{"compound": "tetragonal Cd5OSe4", "space_group": "I-4m2", "method": "LDA", "volume [Å³/atom]": 24.4}
{"compound": "cubic Ba2UMnS6", "space_group": "Fm-3m", "method": "SevenNet-0 (machine-learned potential)", "volume [Å³/atom]": 25.0}
{"compound": "orthorhombic tungsten trioxide (WO3)", "space_group": "Pbcn", "system": "-1% equibiaxial strain in (001)", "method": "SevenNet-0 (machine-learned potential)", "volume [Å³/atom]": 14.2, "experimental value": "unstrained WO3 (P21/c): volume = 13.24 Å³/atom (diffraction)"}
{"compound": "InAlS2Se", "space_group": "Cmc21", "system": "+1.5% biaxial strain in the (010) plane", "method": "r2SCAN+D3(BJ)", "volume [Å³/atom]": 23.7}
{"compound": "monoclinic RuInO4", "space_group": "P21/c", "method": "r2SCAN", "volume [Å³/atom]": 11.8}
{"compound": "rhombohedral Sc4InAl2N7", "space_group": "R-3m", "system": "pressure: 4.5 GPa", "method": "PBEsol", "volume [Å³/atom]": 10.4}
{"compound": "gamma-gallium selenide", "system": "uniaxially strained by +2.4% along [1-100]", "method": "HSE06+D3", "volume [Å³/atom]": 25.2, "experimental value": "unstrained GaSe (P63/mmc): volume = 24.24 Å³/atom (diffraction)"}
{"compound": "La5Sc3Sb8", "space_group": "R-3m", "method": "r2SCAN", "volume [Å³/atom]": 31.6}
{"compound": "monoclinic C7Cl5N", "space_group": "Pc", "method": "HSE06+D3", "volume [Å³/atom]": 19.7}
{"compound": "orthorhombic PbNb6O16", "space_group": "Amm2", "method": "PBEsol", "volume [Å³/atom]": 12.9}
{"compound": "CuAl2-type iron digermanide", "method": "MACE-MPA-0 (machine-learned potential)", "volume [Å³/atom]": 14.6}
{"compound": "Al6SbAs5", "space_group": "R3", "method": "HSE06", "volume [Å³/atom]": 23.8}
{"compound": "monoclinic C6H8N2O2", "space_group": "P21/c", "system": "pressure: 3 GPa", "method": "r2SCAN+D3(BJ)", "volume [Å³/atom]": 7.4, "experimental value": "C6H8N2O2 (P21/c) at ambient pressure: volume = 9.13 Å³/atom (100 K, diffraction)"}
{"compound": "AlMnPd6", "space_group": "P4/mmm", "method": "HSE06", "remark": "doubtful", "volume [Å³/atom]": 14.8}
{"compound": "Sn2ZnCdTe4", "space_group": "P3m1", "system": "+2% biaxial strain in the (0001) plane", "method": "r2SCAN+rVV10", "volume [Å³/atom]": 35.7}
{"compound": "tetragonal Sr2BiI", "space_group": "P4/mmm", "system": "P2/m atomic arrangement with 67% mixed pairs", "method": "PBEsol", "volume [Å³/atom]": 37.9}
{"compound": "ζ-MnZn13", "method": "HSE06", "remark": "doubtful", "volume [Å³/atom]": 15.3}
{"compound": "Zr5S4", "space_group": "I4/m", "method": "PBEsol", "volume [Å³/atom]": 19.9}
{"compound": "tetragonal Co2PdSi2", "space_group": "P4/mbm", "system": "-2.4% equibiaxial strain in (100)", "method": "PBEsol", "volume [Å³/atom]": 11.2}
{"compound": "orthorhombic K3TaSeTe3", "space_group": "Cmc21", "system": "Cm atomic arrangement with 39% mixed pairs", "method": "r2SCAN", "volume [Å³/atom]": 38.2}
{"compound": "trigonal Co6NiTa2Sn2", "space_group": "P3m1", "method": "r2SCAN+rVV10", "volume [Å³/atom]": 13.4}
{"compound": "orthorhombic Mn3Al2Sn", "space_group": "Cmmm", "method": "PBEsol", "volume [Å³/atom]": 13.9}
{"compound": "tetragonal LaLuV2O8", "space_group": "I-4m2", "method": "MACE-MPA-0 (machine-learned potential)", "volume [Å³/atom]": 14.4}
{"compound": "hexagonal niobium disulfide (NbS2)", "space_group": "P63/mmc", "system": "uniaxially strained by -1% along [11-20]", "method": "rVV10", "volume [Å³/atom]": 19.6}
{"compound": "cubic VRh3", "space_group": "Pm-3m", "system": "+2.4% equibiaxial strain in (111)", "method": "r2SCAN", "volume [Å³/atom]": 14.0, "experimental value": "unstrained VRh3 (Pm-3m): volume = 13.55 Å³/atom (diffraction)"}
{"compound": "tetragonal PbSn2ZnTe4", "space_group": "P4mm", "system": "pressure: 2 GPa", "method": "r2SCAN", "volume [Å³/atom]": 29.8}
{"compound": "orthorhombic YInGaN3", "space_group": "Imm2", "method": "r2SCAN+rVV10", "volume [Å³/atom]": 12.3}
{"compound": "rhombohedral Mo2ZnC", "space_group": "R-3m", "method": "SevenNet-0 (machine-learned potential)", "volume [Å³/atom]": 13.5}
{"compound": "monoclinic Ga2AlAsSe3", "space_group": "Cm", "method": "PBEsol", "volume [Å³/atom]": 24.1}
{"compound": "tetragonal NiAl4", "space_group": "I4/m", "system": "+2.4% equibiaxial strain in (001)", "method": "EAM (force field)", "volume [Å³/atom]": 14.5}
{"compound": "NaFeSb2O6", "space_group": "R3", "method": "r2SCAN", "remark": "not the ground state", "volume [Å³/atom]": 13.8}
{"compound": "monoclinic C2H3AgClN", "space_group": "P21/m", "system": "pressure: 4.5 GPa", "method": "HSE06+D3", "volume [Å³/atom]": 11.5}